Q: What does PBEsol give for V2CO (space group No. 166) ((0001) biaxial strain, ε = -3%)?
A: The density of states within about 0.2 eV of the Fermi level is 0.553 states/eV per atom, the mean Fermi velocity is 3.947 10⁵ m/s, the energy relative to the unstrained cell is 27.53 meV/atom and the mean in-plane stress, positive in tension is -16.75 GPa.

Task: estimate the HSE06 result for a 2D slab of AlPN2 (isotropic in-plane strain of +1.6%).
Answer: ionization energy 6.5 eV

Q: What does PBE+D3(BJ) give for ZrPtS4 (space group P2/m)?
A: The density is 5.829 g/cm³, the mean distance to the nearest neighbour is 2.449 Å, the lattice constant a is 5.625 Å, the lattice constant b is 3.609 Å, the lattice constant c is 5.825 Å and the β of the conventional cell is 92.92 °.

Task: estimate the PBE result for SnGe4Si7 (space group No. 8) (uniaxially strained by +2.25% along [010], zero transverse strain) (remark: doubtful: the gap is so narrow that the bands may be inverted).
Answer: electron effective mass 0.12 electron masses

Q: What does GFN1-xTB (tight binding) give for Pb4SeSTe2 (space group P4/mmm) (+3% shear strain between [001] and [110])?
A: The energy relative to the unstrained cell is 1.168 meV/atom and the shear stress is 0.451 GPa.

Q: What does PBEsol give for antifluorite lithium telluride (uniaxially strained by -4.5% along [001], zero transverse strain)?
A: The mean distance to the nearest neighbour is 2.751 Å, the shortest distance from Li to its first shell of neighbours is 2.751 Å and the longest distance from Li to its first shell of neighbours is 2.751 Å.

When Rh (Fm-3m) is measured, the volume is 13.75 Å³/atom (diffraction).
Q: What does PBE give for fcc rhodium?
A: The volume is 14 Å³ per atom.

Task: estimate the HSE06@PBE result for W2SSe3 (space group No. 156).
Answer: calculated smallest direct gap 1.849 eV

Q: What does LDA give for FePdAs2Se2 (space group No. 4) (P = 10 GPa)?
A: The calculated smallest direct gap is 0.496 eV.

Task: estimate the r2SCAN result for InAlPAs (space group Pm).
Answer: lattice constant a 7.085 Å, lattice constant b 4.085 Å, lattice constant c 10.02 Å, density 4.253 g/cm³, mean distance to the nearest neighbour 2.459 Å and β of the conventional cell 90.08 °

Q: What does LDA give for BaCdPF (space group No. 129) ((001) biaxial strain, ε = +3%)?
A: The strain normal to the (001) plane is -3.540 %.

Task: estimate the PBEsol result for a 2D slab of vanadium ditelluride (VTe2).
Answer: calculated band gap 0.2 eV